Computed values

BaCuSF in P4/nmm
functional: DFT (PBE)
lattice parameter a: 4.122 Å
unit-cell edge length c: 9.106 Å
measured: a = 4.123, c = 9.033 Å

AuBe5-type ZrNi$_{5}$ in F$\bar{4}$3m
functional: BEEF-vdW
lattice parameter a: 6.746 Å
measured: a = 6.702 Å (C15b)